First-principles data

According to DFT-r2SCAN, Mg2ZnO3 (P-3m1) (+1.2% biaxial strain in the (0001) plane) has a strain normal to the (0001) plane of -0.593 %. At the PBE+U level, CaEu2Zn8 (Immm) shows a lattice constant a of 4.111 Å, a lattice constant b of 4.439 Å and a lattice constant c of 26.72 Å. According to HSE06@PBE, strontiofluorite (SrF$_{2}$) has a calculated band gap of 8.83 eV. At the DFT (LDA) level, MoReSe$_{3}$Te (P3m1) (at 1.5 GPa) shows a magnetic moment of 0.04 μB per atom. At the DFT-r2SCAN level, ordered InP$_{0.375}$As$_{0.625}$ (Pm) (biaxial ε$_{∥}$ = +2%, (001) plane) shows a volume of 28.2 Å³ per atom. According to revPBE, HfZrTiN$_{3}$ (P3m1) (remark: doubtful: the k-mesh, or the interpolation on it, may be too coarse) has a density of states within about 0.2 eV of the Fermi level of 0.342 states/eV per atom. According to DFT-PBE, NiAg (R-3m) (under biaxial strain of +3% in the (11-20) plane, other dimensions fixed) has a calculated band gap of 0.00 eV. According to DFT-HSE06, an isolated sheet of SbVC$_{2}$ has a calculated band gap of 0.88 eV. At the DFT-r2SCAN level, RuCoNiSi$_{6}$ (I4mm) (at 6 GPa) shows a density of states within about 0.2 eV of the Fermi level of 0.303 states/eV per atom. At the GFN1-xTB (tight binding) level, Ti (Fm-3m) shows a shear modulus (Hill average) of 63.19 GPa, a Young's modulus (Hill average) of 166.9 GPa, an energy relative to the hcp structure of -12.78 meV/atom, a Poisson's ratio (Hill average) of 0.321, a longitudinal speed of sound in a polycrystal of 7.423 km/s and a transverse speed of sound in a polycrystal of 3.814 km/s. When Ti (P63/mmc) is measured, the Young's modulus is 120 GPa (polycrystal, 99.4 wt.% purity), the Poisson's ratio is 0.31 (polycrystal, 298 K, typical value, isotropic) and the transverse speed of sound is 3125 m/s (298 K). When Ti (phase not stated) is measured, the longitudinal speed of sound is 6070 m/s (polycrystal, 293 K, isotropic, unbounded solid). When Ti (α (hcp), P63/mmc) is measured, the shear modulus is 45.6 GPa (293 K). According to EAM (force field), Ag$_{2}$AuAl (P3m1) (at 2.5 GPa) (remark: doubtful: it relaxed to a cell whose proportions differ from the given one's by over 8%) has a volume of 16.7 Å³ per atom. According to DFT (LDA), Mg3PAs (Pmm2) (-1.5% biaxial strain in the (010) plane) has an energy relative to the unstrained cell of 3.501 meV/atom and a mean in-plane stress, positive in tension of -1.688 GPa. According to DFT-PBEsol, Pd3Nb2Se8 (Pbam) (-1.2% uniaxial strain along [100]) (remark: doubtful) has a hole mass (harmonic mean over directions) of 0.740 m_e. According to PET-OMAD-S+D3(BJ) (machine-learned potential), W$_{2}$MoSi$_{6}$ (C222) (biaxial ε$_{∥}$ = +1%, (001) plane) has an energy relative to the unstrained cell of 3.350 meV/atom and a mean in-plane stress, positive in tension of 4.053 GPa. According to HSE06@PBE, Ge$_{2}$CO$_{6}$ (C2) has a calculated band gap of 5.69 eV. At the PBE+D3 level, ordered Sn$_{0.25}$Ge$_{0.75}$O$_{2}$ (Cmmm) (-1.2% [010] uniaxial strain) shows a hole mass (harmonic mean over directions) of 1.349 m_e. At the PET-MAD-S 1.6 (machine-learned potential) level, LiHgC$_{12}$ (P6/mmm) (remark: without LO-TO splitting) shows a highest zone-center phonon of 1232 cm⁻¹. According to DFT-PBEsol, TlSnF$_{3}$ (Pm-3m) (remark: doubtful) has a lowest optical phonon at the zone centre (negative if imaginary) of -194.3 cm⁻¹. According to MACE-MPA-0 (machine-learned potential), alpha-CsSnI3 (Pm-3m) (-1.2% uniaxial strain along [111]) has an energy relative to the unstrained cell of 0.270 meV/atom and a uniaxial stress, positive in tension of -0.145 GPa. At the DFT-PBE level, MgCd2SeTe2 (Cm) (-1.5% uniaxial strain along [010]) (remark: doubtful: the cell isn't fully relaxed) shows an energy relative to the unstrained cell of 1.012 meV/atom and a uniaxial stress, positive in tension of -0.624 GPa. According to DFT (LDA), HfNbVSi$_{6}$ (P2) (remark: doubtful: it includes the strain energy of another functional's geometry) has a formation energy of -0.55 eV per atom. At the GLLB-SC level, Ga3P2N (Cc) (+3% uniaxial strain along [100]) shows a hole mass (harmonic mean over directions) of 0.310 m_e. At the DFT-PBE level, Cr$_{2}$Au (I4/mmm) (remark: doubtful) shows a density of states within about 0.2 eV of the Fermi level of 1.186 states/eV per atom and a mean Fermi velocity of 2.584 10⁵ m/s. According to DFT (LDA), Cu3Sn (P-6m2) has a volume of 14.5 Å³ per atom. Measurements on Cu3Sn (Cmcm) find a volume of 14.27 Å³/atom (293 K, diffraction).